DFT results

compound	symmetry	experiment	functional	calculated band-gap energy [eV]
KAu8Ga14	P-3m1	-	r2SCAN meta-GGA	0.00
Nb2VO4	P1	-	r2SCAN+U	0.60
Ti11Fe25Ge12	P4/mmm	-	r2SCAN meta-GGA	0.00
CsLaS2	R-3m	-	HSE06 hybrid DFT	3.32
HgBe4Te5	I-4m2	-	HSE06 hybrid DFT	1.91
PdAu4Be5	P4/mmm	-	r2SCAN meta-GGA	0.00
SrZnSn2O6	R3	-	HSE06 hybrid DFT	3.48
Ta7W	P-4m2	-	r2SCAN meta-GGA	0.00
Na2HgGeS4	I-42m	-	HSE06 hybrid DFT	2.25
Sr6CBi2	Fm-3m	-	r2SCAN meta-GGA	0.00
CaScTaNbO3N3	R3	-	HSE06 hybrid DFT	3.60
MgPb2	P-3m1	-	r2SCAN meta-GGA	0.00
YAlTeO6	P312	-	r2SCAN meta-GGA	4.35
PdAsP	Cc	PdAsP (phase not stated): band gap = 0.45 eV (ceramic, thermal gap, from data above 550 K, resistivity vs temperature)	r2SCAN meta-GGA	0.70
Li2BiSbS4	R-3m	-	HSE06 hybrid DFT	1.61
GaAlGeSiAs2	P3m1	-	an optimally tuned hybrid with spin-orbit coupling	1.59
YAlSi2O4N2	C2/c	-	r2SCAN meta-GGA	4.75
Li3Mn3Ge2	P-4m2	-	r2SCAN meta-GGA	0.00
V2W	Fd-3m	-	r2SCAN meta-GGA	0.00
NaGa3SnP4	P3m1	-	HSE06 hybrid DFT	1.37
Hf2Ti3GeO12	Cmm2	-	HSE06 hybrid DFT	3.73
Y2SnTe4	P4/mmm	-	HSE06 hybrid DFT	0.00
chalcopyrite magnesium silicon arsenide	-	band gap = 1.83 eV	DD-RSH-CAM with spin-orbit coupling	1.88
Ba2Hg(BO3)2	Aea2	-	r2SCAN0	5.38